Simulation summary

compound	space group	case	functional	remark	calculated width of the largest electronic gap close to EF [eV]	observed
wolframite-type magnesium molybdate	P2/c	scandium atom occupying a molybdenum lattice site, 1 in 4	r2SCAN	doubtful	1.572	MgMoO4 (C2/m): optical gap = 4.97 eV (the energy at which the edge's Urbach tails converge, from 100 to 500 K, by optical absorption, on a single crystal)